Calculated properties

rev-vdW-DF2 predicts that chalcopyrite ZnGeAs₂ has an incompressibility of 62 GPa.
DFT (LDA) predicts that NdPO₄ in P2₁/c has an incompressibility of 137 GPa. As measured, it has a bulk modulus of 127 GPa (polycrystal).
revPBE predicts that BaZnF₄ in Cmc2₁ has an incompressibility of 50 GPa.
revPBE+D3 predicts that RuO₂ in Pa-3 has an incompressibility of 286 GPa. Experimentally, it has a bulk modulus of 399 GPa (cubic Pa-3).
B3LYP gives crednerite CuMnO₂ an incompressibility of 105 GPa. Measurements on it find a bulk modulus of 116 GPa (monoclinic distorted delafossite, powder, synchrotron XRD in diamond anvil cell).
revPBE+D3 gives CeCoIn₅ in P4/mmm an incompressibility of 76 GPa. In experiments on it, the bulk modulus is 72.8 GPa.
r2SCAN, Reuss's bound, as under hydrostatic pressure gives gray As (remark: it relaxed far from the starting structure) an incompressibility of 7 GPa. Experimentally, it has a bulk modulus of 59 GPa.
HSE06+D3 predicts that h-LuMnO₃ in P6₃cm has an incompressibility of 184 GPa.
revPBE gives rhombohedral B4C in R-3m an incompressibility of 220 GPa. Experiment gives it a bulk modulus of 254 GPa (rhombohedral, 298 K).
B3LYP predicts that Ir has an incompressibility of 341 GPa. In experiments on it, the bulk modulus is 371 GPa (polycrystal, 298 K).
RPBE predicts that bcc Na has an incompressibility of 7 GPa. In experiments on it, the bulk modulus is 6.8 GPa (experimental value quoted from Kittel's table).
PBE0 predicts that B6O in R-3m has an incompressibility of 242 GPa. Experiment gives it a bulk modulus of 243 GPa (polycrystal, 99% dense, pulse-echo ultrasound).
PET-OMAD, Reuss's bound at 300 K, on a structure that the potential relaxed and DFT didn't predicts that Ca₅(PO₄)₃F in P6₃/m has an incompressibility of 83 GPa. Experiment gives it a bulk modulus of 94 GPa (apatite, powder, natural mineral, isotropic compact, extrapolated from high pressure to full density, ultrasonic wave propagation).
BEEF-vdW predicts that C15 CaAl2 in Fd-3m has an incompressibility of 57 GPa. As measured, it has a bulk modulus of 47 GPa.
HSE06+D3 gives CoF2 in P42/mnm (remark: D3 may have made this false; near a switch in D3) an incompressibility of 114 GPa. Experiment gives it a bulk modulus of 104 GPa (at room temperature, by x-ray diffraction under pressure).
optB86b-vdW gives Nb₂AlC MAX phase in P6₃/mmc an incompressibility of 181 GPa. Experiment gives it a bulk modulus of 165 GPa (polycrystal, ultrasonic speeds of sound).
optB88-vdW gives Ag an incompressibility of 97 GPa. When it is measured, the bulk modulus is 100.7 GPa (298 K, isothermal).
PBE+D3 predicts that tetragonal Ni₃P has an incompressibility of 213 GPa. As measured, it has a bulk modulus of 195 GPa (schreibersite, 298 K, isothermal, third-order Birch-Murnaghan fit, powder and single-crystal data, synchrotron XRD compression).
r2SCANh predicts that rock-salt YbS in Fm-3m has an incompressibility of 61 GPa. Experimentally, YbS (Fm-3m) has a bulk modulus of 72 GPa (powder, high-pressure X-ray diffraction).
r2SCAN+D3 gives Ti₂InC MAX phase an incompressibility of 145 GPa. Experimentally, it has a bulk modulus of 148 GPa (MAX phase).
HSEsol, Reuss's bound, as under hydrostatic pressure gives szomolnokite (FeSO₄·H₂O) an incompressibility of 48 GPa. Experiment gives FeSO4·H2O (C2/c) a bulk modulus of 45 GPa (high-pressure diffraction).
RPBE gives BaB₆ in Pm-3m an incompressibility of 137 GPa.
revTPSS, Reuss's bound, as under hydrostatic pressure predicts that NaNO2 in Imm2 has an incompressibility of 21 GPa. Experiment gives NaNO2 (Imm2) a bulk modulus of 21.9 GPa (single crystal, X-ray diffraction in a diamond anvil cell).
B3LYP predicts that NaClO₃ in P2₁3 has an incompressibility of 25 GPa. When it is measured, the bulk modulus is 25.6 GPa (298 K, adiabatic).
r2SCAN+D4 predicts that hexagonal close-packed Zr has an incompressibility of 96 GPa. Experimentally, it has a bulk modulus of 89.8 GPa.
LDA, Reuss's bound, as under hydrostatic pressure predicts that NbSe₃ in P2₁/m has an incompressibility of 46 GPa.
PBE0 gives BaMn2P2 in I4/mmm an incompressibility of 53 GPa.
LAK gives delta′-LiAl3 in Pm-3m an incompressibility of 77 GPa.
r2SCAN0 gives rocksalt YSb an incompressibility of 66 GPa. As measured, it has a bulk modulus of 58 GPa (synchrotron powder X-ray diffraction under pressure).
vdW-DF2 predicts that GdB₆ in Pm-3m has an incompressibility of 161 GPa. Experiment gives it a bulk modulus of 190 GPa (single crystal, 298 K, X-ray compression).
r2SCAN+D4, Reuss's bound, as under hydrostatic pressure gives stibnite-type Bi₂S₃ an incompressibility of 31 GPa. Experimentally, it has a bulk modulus of 36.6 GPa (pressure-volume equation of state).
RPBE predicts that monoclinic Cu₂GeS₃ has an incompressibility of 62 GPa.